Computed values

Calculations on Ca2Sb2O7 in Imma with HSE06 hybrid DFT yield a largest eigenvalue of the κl tensor at 300 K (HSE06 + BTE) of 3.28 W m-1 K-1 and an increase in lattice thermal conductivity on isotopic purification at 300 K (HSE06) of 0.21 %. Calculations on Ba4ZrO6 in R-3c (temperature: 300) with HSE06 hybrid DFT yield a largest eigenvalue of the κl tensor at 300 K (HSE06 + BTE) of 2.38 W m-1 K-1, an average isotopically pure lattice thermal conductivity at 300 K (BTE, HSE06) of 1.79 W m-1 K-1, a Γ_4ph/Γ_total of heat-carrying modes (300 K, BTE, HSE06) of 12.3 %, a phonon mean free path at which the normalized cumulative κL reaches 0.5 (BTE with HSE06, T = 300 K) of 6.9 nm, an a-axis lattice thermal conductivity at 300 K (BTE, HSE06) of 1.49 W m-1 K-1 and a lattice thermal conductivity along the b axis at 300 K from the Boltzmann transport equation with HSE06 of 1.49 W m-1 K-1. With HSE06 hybrid DFT, we obtain for α-Ca2SiO4 in P-3m1 a largest eigenvalue of the κl tensor at 300 K (HSE06 + BTE) of 6.17 W m-1 K-1. Calculations on Hf(SO4)2 in Pnma (temperature: 300) with HSE06 hybrid DFT yield a largest eigenvalue of the κl tensor at 300 K (HSE06 + BTE) of 1.57 W m-1 K-1, an average isotopically pure lattice thermal conductivity at 300 K (BTE, HSE06) of 1.31 W m-1 K-1, a Γ_4ph/Γ_total of heat-carrying modes (300 K, BTE, HSE06) of 29.7 %, a phonon mean free path at which the normalized cumulative κL reaches 0.5 (BTE with HSE06, T = 300 K) of 9.1 nm, an a-axis lattice thermal conductivity at 300 K (BTE, HSE06) of 1.13 W m-1 K-1 and a lattice thermal conductivity along the b axis at 300 K from the Boltzmann transport equation with HSE06 of 1.57 W m-1 K-1. With HSE06 hybrid DFT, we obtain for MgHg2CdTe4 in I-42m (temperature: 300) a largest eigenvalue of the κl tensor at 300 K (HSE06 + BTE) of 1.36 W m-1 K-1, an average isotopically pure lattice thermal conductivity at 300 K (BTE, HSE06) of 1.26 W m-1 K-1, a Γ_4ph/Γ_total of heat-carrying modes (300 K, BTE, HSE06) of 28.7 %, a phonon mean free path at which the normalized cumulative κL reaches 0.5 (BTE with HSE06, T = 300 K) of 55.3 nm, an a-axis lattice thermal conductivity at 300 K (BTE, HSE06) of 1.36 W m-1 K-1 and a lattice thermal conductivity along the b axis at 300 K from the Boltzmann transport equation with HSE06 of 1.36 W m-1 K-1. Calculations on Pb2YSbO6 in C2/c (temperature: 300) with HSE06 hybrid DFT yield a largest eigenvalue of the κl tensor at 300 K (HSE06 + BTE) of 1.58 W m-1 K-1, an average isotopically pure lattice thermal conductivity at 300 K (BTE, HSE06) of 1.41 W m-1 K-1, a Γ_4ph/Γ_total of heat-carrying modes (300 K, BTE, HSE06) of 13.8 %, a phonon mean free path at which the normalized cumulative κL reaches 0.5 (BTE with HSE06, T = 300 K) of 8.5 nm, an a-axis lattice thermal conductivity at 300 K (BTE, HSE06) of 1.39 W m-1 K-1 and a lattice thermal conductivity along the b axis at 300 K from the Boltzmann transport equation with HSE06 of 1.28 W m-1 K-1. With HSE06 hybrid DFT, we obtain for AlSiP in R3m a largest eigenvalue of the κl tensor at 300 K (HSE06 + BTE) of 89.19 W m-1 K-1. Calculations on AgMg2InSe4 in Cm with HSE06 hybrid DFT yield a largest eigenvalue of the κl tensor at 300 K (HSE06 + BTE) of 2.16 W m-1 K-1. With HSE06 hybrid DFT, we obtain for corundum-type Mg4Ta2O9 in P-3c1 a largest eigenvalue of the κl tensor at 300 K (HSE06 + BTE) of 7.85 W m-1 K-1. With HSE06 hybrid DFT, we obtain for La2Sn2O7 in Fd-3m (temperature: 300) a largest eigenvalue of the κl tensor at 300 K (HSE06 + BTE) of 6.45 W m-1 K-1, an average isotopically pure lattice thermal conductivity at 300 K (BTE, HSE06) of 6.47 W m-1 K-1, a Γ_4ph/Γ_total of heat-carrying modes (300 K, BTE, HSE06) of 7.4 %, a phonon mean free path at which the normalized cumulative κL reaches 0.5 (BTE with HSE06, T = 300 K) of 114.6 nm, an a-axis lattice thermal conductivity at 300 K (BTE, HSE06) of 6.45 W m-1 K-1 and a lattice thermal conductivity along the b axis at 300 K from the Boltzmann transport equation with HSE06 of 6.45 W m-1 K-1. With HSE06 hybrid DFT, we obtain for GaAl2N3 in Cm a largest eigenvalue of the κl tensor at 300 K (HSE06 + BTE) of 155.17 W m-1 K-1. With HSE06 hybrid DFT, we obtain for GaAlSb2 in R3m (temperature: 300) a largest eigenvalue of the κl tensor at 300 K (HSE06 + BTE) of 44.12 W m-1 K-1, an average isotopically pure lattice thermal conductivity at 300 K (BTE, HSE06) of 44.23 W m-1 K-1, a Γ_4ph/Γ_total of heat-carrying modes (300 K, BTE, HSE06) of 17.0 %, a phonon mean free path at which the normalized cumulative κL reaches 0.5 (BTE with HSE06, T = 300 K) of 980.1 nm, an a-axis lattice thermal conductivity at 300 K (BTE, HSE06) of 44.12 W m-1 K-1 and a lattice thermal conductivity along the b axis at 300 K from the Boltzmann transport equation with HSE06 of 44.12 W m-1 K-1. Calculations on chalcopyrite CdSnAs2 (temperature: 300) with HSE06 hybrid DFT yield a largest eigenvalue of the κl tensor at 300 K (HSE06 + BTE) of 9.34 W m-1 K-1, an average isotopically pure lattice thermal conductivity at 300 K (BTE, HSE06) of 9.40 W m-1 K-1, a Γ_4ph/Γ_total of heat-carrying modes (300 K, BTE, HSE06) of 18.2 %, a phonon mean free path at which the normalized cumulative κL reaches 0.5 (BTE with HSE06, T = 300 K) of 270.1 nm, an a-axis lattice thermal conductivity at 300 K (BTE, HSE06) of 9.26 W m-1 K-1 and a lattice thermal conductivity along the b axis at 300 K from the Boltzmann transport equation with HSE06 of 9.26 W m-1 K-1. As measured, CdSnAs2 (I-42d) has a thermal conductivity of 4 W/(m K) (298 K). Calculations on ZnIn2SnO6 in R3 (temperature: 300) with HSE06 hybrid DFT yield a largest eigenvalue of the κl tensor at 300 K (HSE06 + BTE) of 7.21 W m-1 K-1, an average isotopically pure lattice thermal conductivity at 300 K (BTE, HSE06) of 6.81 W m-1 K-1, a Γ_4ph/Γ_total of heat-carrying modes (300 K, BTE, HSE06) of 9.1 %, a phonon mean free path at which the normalized cumulative κL reaches 0.5 (BTE with HSE06, T = 300 K) of 57.4 nm, an a-axis lattice thermal conductivity at 300 K (BTE, HSE06) of 7.21 W m-1 K-1 and a lattice thermal conductivity along the b axis at 300 K from the Boltzmann transport equation with HSE06 of 7.21 W m-1 K-1. Calculations on CoCr2O4 spinel (temperature: 300) with HSE06 hybrid DFT (remark: without scattering by spins) yield a largest eigenvalue of the κl tensor at 300 K (HSE06 + BTE) of 54.83 W m-1 K-1, an average isotopically pure lattice thermal conductivity at 300 K (BTE, HSE06) of 55.27 W m-1 K-1, an a-axis lattice thermal conductivity at 300 K (BTE, HSE06) of 54.83 W m-1 K-1, a lattice thermal conductivity along the b axis at 300 K from the Boltzmann transport equation with HSE06 of 54.83 W m-1 K-1 and a lattice thermal conductivity along the c axis at 300 K (BTE, HSE06) of 54.83 W m-1 K-1. Calculations on zircon ScVO4 with HSE06 hybrid DFT yield a largest eigenvalue of the κl tensor at 300 K (HSE06 + BTE) of 3.54 W m-1 K-1. Calculations on Al2O3 in Pna21 with HSE06 hybrid DFT yield a largest eigenvalue of the κl tensor at 300 K (HSE06 + BTE) of 10.20 W m-1 K-1 and an increase in lattice thermal conductivity on isotopic purification at 300 K (HSE06) of 0.78 %. With HSE06 hybrid DFT, we obtain for Sn(SeO3)2 in P21/c (temperature: 300, grain: 50) a largest eigenvalue of the κl tensor at 300 K (HSE06 + BTE) of 5.24 W m-1 K-1, an average isotopically pure lattice thermal conductivity at 300 K (BTE, HSE06) of 4.21 W m-1 K-1, a Γ_4ph/Γ_total of heat-carrying modes (300 K, BTE, HSE06) of 20.7 %, a phonon mean free path at which the normalized cumulative κL reaches 0.5 (BTE with HSE06, T = 300 K) of 33.5 nm, an a-axis lattice thermal conductivity at 300 K (BTE, HSE06) of 5.23 W m-1 K-1 and a lattice thermal conductivity along the b axis at 300 K from the Boltzmann transport equation with HSE06 of 3.07 W m-1 K-1. With HSE06 hybrid DFT, we obtain for huntite-type TbGa3(BO3)4 a largest eigenvalue of the κl tensor at 300 K (HSE06 + BTE) of 5.84 W m-1 K-1. With HSE06 hybrid DFT, we obtain for SrLu2O4 in Pnma a largest eigenvalue of the κl tensor at 300 K (HSE06 + BTE) of 9.13 W m-1 K-1. With HSE06 hybrid DFT, we obtain for rutile GeO2 a largest eigenvalue of the κl tensor at 300 K (HSE06 + BTE) of 62.81 W m-1 K-1 and an increase in lattice thermal conductivity on isotopic purification at 300 K (HSE06) of 5.31 %. With HSE06 hybrid DFT, we obtain for Mg2InSbO6 in R3 a largest eigenvalue of the κl tensor at 300 K (HSE06 + BTE) of 11.29 W m-1 K-1. With HSE06 hybrid DFT, we obtain for Ba3ZnO4 in R-3c (temperature: 300) a largest eigenvalue of the κl tensor at 300 K (HSE06 + BTE) of 1.61 W m-1 K-1, an average isotopically pure lattice thermal conductivity at 300 K (BTE, HSE06) of 1.57 W m-1 K-1, a Γ_4ph/Γ_total of heat-carrying modes (300 K, BTE, HSE06) of 14.0 %, a phonon mean free path at which the normalized cumulative κL reaches 0.5 (BTE with HSE06, T = 300 K) of 8.4 nm, an a-axis lattice thermal conductivity at 300 K (BTE, HSE06) of 1.55 W m-1 K-1 and a lattice thermal conductivity along the b axis at 300 K from the Boltzmann transport equation with HSE06 of 1.55 W m-1 K-1. Calculations on CaZnOS in P63mc with HSE06 hybrid DFT yield a largest eigenvalue of the κl tensor at 300 K (HSE06 + BTE) of 7.20 W m-1 K-1 and an increase in lattice thermal conductivity on isotopic purification at 300 K (HSE06) of 2.0 %. With HSE06 hybrid DFT, we obtain for orthorhombic ZnSnN2 in Pna21 a largest eigenvalue of the κl tensor at 300 K (HSE06 + BTE) of 47.72 W m-1 K-1. With HSE06 hybrid DFT, we obtain for CaAu2O4 in I41/a (temperature: 300) a largest eigenvalue of the κl tensor at 300 K (HSE06 + BTE) of 10.10 W m-1 K-1, an average isotopically pure lattice thermal conductivity at 300 K (BTE, HSE06) of 9.40 W m-1 K-1, a Γ_4ph/Γ_total of heat-carrying modes (300 K, BTE, HSE06) of 4.6 %, a phonon mean free path at which the normalized cumulative κL reaches 0.5 (BTE with HSE06, T = 300 K) of 58.9 nm, an a-axis lattice thermal conductivity at 300 K (BTE, HSE06) of 9.02 W m-1 K-1 and a lattice thermal conductivity along the b axis at 300 K from the Boltzmann transport equation with HSE06 of 9.02 W m-1 K-1. Calculations on Cu2ZnSnSeS3 in Cm (temperature: 300) with HSE06 hybrid DFT yield a largest eigenvalue of the κl tensor at 300 K (HSE06 + BTE) of 8.66 W m-1 K-1, an average isotopically pure lattice thermal conductivity at 300 K (BTE, HSE06) of 7.45 W m-1 K-1, a Γ_4ph/Γ_total of heat-carrying modes (300 K, BTE, HSE06) of 16.2 %, a phonon mean free path at which the normalized cumulative κL reaches 0.5 (BTE with HSE06, T = 300 K) of 231.1 nm, an a-axis lattice thermal conductivity at 300 K (BTE, HSE06) of 8.60 W m-1 K-1 and a lattice thermal conductivity along the b axis at 300 K from the Boltzmann transport equation with HSE06 of 6.89 W m-1 K-1. With HSE06 hybrid DFT, we obtain for HgCd4S5 in R3m a largest eigenvalue of the κl tensor at 300 K (HSE06 + BTE) of 5.12 W m-1 K-1. Calculations on Er4O4S3 in Amm2 (temperature: 300) with HSE06 hybrid DFT yield a largest eigenvalue of the κl tensor at 300 K (HSE06 + BTE) of 9.09 W m-1 K-1, an average isotopically pure lattice thermal conductivity at 300 K (BTE, HSE06) of 6.56 W m-1 K-1, a Γ_4ph/Γ_total of heat-carrying modes (300 K, BTE, HSE06) of 5.9 %, a phonon mean free path at which the normalized cumulative κL reaches 0.5 (BTE with HSE06, T = 300 K) of 24.2 nm, an a-axis lattice thermal conductivity at 300 K (BTE, HSE06) of 7.27 W m-1 K-1 and a lattice thermal conductivity along the b axis at 300 K from the Boltzmann transport equation with HSE06 of 9.09 W m-1 K-1. Calculations on Hf2(CN2)N2 in P-3m1 with HSE06 hybrid DFT yield a largest eigenvalue of the κl tensor at 300 K (HSE06 + BTE) of 3.31 W m-1 K-1. Calculations on scheelite-type NaLaW2O8 in I-4 with HSE06 hybrid DFT yield a largest eigenvalue of the κl tensor at 300 K (HSE06 + BTE) of 1.69 W m-1 K-1. Calculations on sanmartinite (ZnWO4) (temperature: 300) with HSE06 hybrid DFT yield a largest eigenvalue of the κl tensor at 300 K (HSE06 + BTE) of 5.54 W m-1 K-1, an average isotopically pure lattice thermal conductivity at 300 K (BTE, HSE06) of 3.67 W m-1 K-1, a Γ_4ph/Γ_total of heat-carrying modes (300 K, BTE, HSE06) of 11.0 %, a phonon mean free path at which the normalized cumulative κL reaches 0.5 (BTE with HSE06, T = 300 K) of 8.1 nm, an a-axis lattice thermal conductivity at 300 K (BTE, HSE06) of 3.55 W m-1 K-1 and a lattice thermal conductivity along the b axis at 300 K from the Boltzmann transport equation with HSE06 of 1.94 W m-1 K-1. When ZnWO4 (P2/c) is measured, the thermal conductivity is 4.54 W/(m K) (along c, 300 K, steady-state longitudinal heat flow).